Simulation summary

LDA gives yttrium germanide (YGe3) in Pm-3m, #221 a Poisson's ratio (Voigt–Reuss–Hill average) of 0.321, a longitudinal wave speed cL in a polycrystal of 4.455 km/s, a S-wave velocity of the polycrystalline material of 2.286 km/s and an elastic Debye temperature θD of 287.2 K.

HSE06 predicts that gadolinium rubidium thallium sulfide (Gd3Rb2TlS6) in C2/m, #12 has a Poisson's ratio (Voigt–Reuss–Hill average) of 0.246, a longitudinal wave speed cL in a polycrystal of 3.934 km/s, a S-wave velocity of the polycrystalline material of 2.282 km/s and an elastic Debye temperature θD of 249.1 K.

r2SCAN gives CaMn2NAs in Cmcm, #63 (remark: not the ground state; doubtful: it relaxed to a cell whose proportions differ from the given one's by over 8%) a Poisson's ratio (Voigt–Reuss–Hill average) of 0.205, a longitudinal wave speed cL in a polycrystal of 5.522 km/s, a S-wave velocity of the polycrystalline material of 3.363 km/s and an elastic Debye temperature θD of 445.5 K.

PBEsol gives the Nb-Mo-Al compound Nb2Mo3Al in R-3m, #166 a Poisson's ratio (Voigt–Reuss–Hill average) of 0.320, a longitudinal wave speed cL in a polycrystal of 6.263 km/s, a S-wave velocity of the polycrystalline material of 3.226 km/s and an elastic Debye temperature θD of 423.7 K.

PBEsol gives NaLi2TaSSe3 in Cm (remark: doubtful: two programs disagree under PBEsol) a Poisson's ratio (Voigt–Reuss–Hill average) of 0.303, a S-wave velocity of the polycrystalline material of 1.187 km/s and an elastic Debye temperature θD of 122.6 K.

PBEsol gives VCr3Ru4 in Im-3m a Poisson's ratio (Voigt–Reuss–Hill average) of 0.361, a longitudinal wave speed cL in a polycrystal of 6.106 km/s, a S-wave velocity of the polycrystalline material of 2.844 km/s and an elastic Debye temperature θD of 406.9 K.

optB88-vdW predicts that LiYRhSb in F-43m has a Poisson's ratio (Voigt–Reuss–Hill average) of 0.295, a longitudinal wave speed cL in a polycrystal of 4.707 km/s, a S-wave velocity of the polycrystalline material of 2.537 km/s and an elastic Debye temperature θD of 318.1 K.

PBEsol predicts that barium scandium iron oxide (Ba2ScFeO6) in Fm-3m, #225 (remark: not the ground state) has a Poisson's ratio (Voigt–Reuss–Hill average) of 0.248, a longitudinal wave speed cL in a polycrystal of 6.796 km/s, a S-wave velocity of the polycrystalline material of 3.935 km/s and an elastic Debye temperature θD of 560.6 K.

SOGGA gives the Mg-Ru-Ga compound MgRuGa in Pmmm, #47 a Poisson's ratio (Voigt–Reuss–Hill average) of 0.291, a longitudinal wave speed cL in a polycrystal of 5.496 km/s, a S-wave velocity of the polycrystalline material of 2.981 km/s and an elastic Debye temperature θD of 379.1 K.

PBEsol gives cesium potassium sulfide (CsKS) in F-43m, #216 a Poisson's ratio (Voigt–Reuss–Hill average) of 0.353, a longitudinal wave speed cL in a polycrystal of 2.918 km/s, a S-wave velocity of the polycrystalline material of 1.390 km/s and an elastic Debye temperature θD of 138.2 K.

PBEsol predicts that scandium hafnium oxide (Sc2HfO) in Cmmm, #65 has a Poisson's ratio (Voigt–Reuss–Hill average) of 0.259, a longitudinal wave speed cL in a polycrystal of 5.158 km/s, a S-wave velocity of the polycrystalline material of 2.941 km/s and an elastic Debye temperature θD of 380.3 K.

PBEsol gives zirconium titanium silicide (ZrTiSi2) in Amm2, #38 a Poisson's ratio (Voigt–Reuss–Hill average) of 0.243, a longitudinal wave speed cL in a polycrystal of 7.384 km/s, a S-wave velocity of the polycrystalline material of 4.301 km/s and an elastic Debye temperature θD of 563.9 K.

LDA gives AgIBr6 in Fm-3m, #225 a Poisson's ratio (Voigt–Reuss–Hill average) of 0.337.

As measured, GaN (F-43m) has a Knoop hardness of 1830 kgf/mm² (zincblende). As measured, GaN (P63mc) has a Poisson's ratio of 0.18 (single crystal, 298 K), a longitudinal speed of sound of 7.8 km/s (from the single-crystal elastic constants), a transverse speed of sound of 4.44 km/s (from the single-crystal elastic constants) and a Debye temperature of 600 K (298 K). r2SCAN predicts that zinc-blende GaN has a Poisson's ratio (Voigt–Reuss–Hill average) of 0.259, an empirical-model Hv of 16.88 GPa, a longitudinal wave speed cL in a polycrystal of 7.524 km/s, a S-wave velocity of the polycrystalline material of 4.288 km/s and an elastic Debye temperature θD of 629.8 K.

PBEsol gives the Mg-Zr-Ni compound MgZrNi4 in F-43m, #216 a Poisson's ratio (Voigt–Reuss–Hill average) of 0.296, a longitudinal wave speed cL in a polycrystal of 6.072 km/s, a S-wave velocity of the polycrystalline material of 3.267 km/s and an elastic Debye temperature θD of 462.3 K.

r2SCAN gives tantalum silicide (TaSi) in P2_13, #198 a Poisson's ratio (Voigt–Reuss–Hill average) of 0.277, a longitudinal wave speed cL in a polycrystal of 5.603 km/s, a S-wave velocity of the polycrystalline material of 3.111 km/s and an elastic Debye temperature θD of 411.1 K.

SevenNet-0 (machine-learned potential) predicts that the Nb-Mo compound NbMo2 in Fd-3m, #227 has a Poisson's ratio (Voigt–Reuss–Hill average) of 0.437, a longitudinal wave speed cL in a polycrystal of 4.998 km/s, a S-wave velocity of the polycrystalline material of 1.675 km/s and an elastic Debye temperature θD of 218.7 K.

As measured, YS (Fm-3m) has a Poisson's ratio of 0.284 (single crystal, isotropic average of ultrasonic single-crystal elastic constants), a longitudinal speed of sound of 5794 m/s (NaCl type, polycrystal), a transverse speed of sound of 3181 m/s (NaCl type, polycrystal) and a Debye temperature of 358 K (single crystal, calorimetric, low-temperature specific heat). PET-OMAD-S (machine-learned potential) gives rock-salt YS a Poisson's ratio (Voigt–Reuss–Hill average) of 0.315, a longitudinal wave speed cL in a polycrystal of 5.518 km/s, a S-wave velocity of the polycrystalline material of 2.870 km/s and an elastic Debye temperature θD of 350.5 K.

PBEsol gives Au3PS4 in P-43m, #215 a Poisson's ratio (Voigt–Reuss–Hill average) of 0.452, a longitudinal wave speed cL in a polycrystal of 3.504 km/s, a S-wave velocity of the polycrystalline material of 1.038 km/s and an elastic Debye temperature θD of 128.7 K.

HSE06 predicts that the Sc-Ti-Mo compound ScTiMo4 in F-43m, #216 has a Poisson's ratio (Voigt–Reuss–Hill average) of 0.346, a longitudinal wave speed cL in a polycrystal of 6.080 km/s, a S-wave velocity of the polycrystalline material of 2.952 km/s and an elastic Debye temperature θD of 382.6 K.

PBEsol gives AuCu2Al in Pmmm a Poisson's ratio (Voigt–Reuss–Hill average) of 0.411, a longitudinal wave speed cL in a polycrystal of 4.191 km/s, a S-wave velocity of the polycrystalline material of 1.628 km/s and an elastic Debye temperature θD of 230.5 K.

PBEsol gives cesium sodium tantalum oxide (CsNaTa2O6) in Fm-3m, #225 a Poisson's ratio (Voigt–Reuss–Hill average) of 0.243, a longitudinal wave speed cL in a polycrystal of 6.850 km/s, a S-wave velocity of the polycrystalline material of 3.992 km/s and an elastic Debye temperature θD of 559.5 K.

PBEsol predicts that the Nb-W-Pd compound NbW2Pd3 in P4/mmm, #123 has a Poisson's ratio (Voigt–Reuss–Hill average) of 0.308, a longitudinal wave speed cL in a polycrystal of 5.342 km/s, a S-wave velocity of the polycrystalline material of 2.813 km/s and an elastic Debye temperature θD of 378.5 K.

PBEsol gives Zr4BN3 in Pm-3m, #221 a Poisson's ratio (Voigt–Reuss–Hill average) of 0.232, a longitudinal wave speed cL in a polycrystal of 8.005 km/s, a S-wave velocity of the polycrystalline material of 4.730 km/s and an elastic Debye temperature θD of 675.2 K.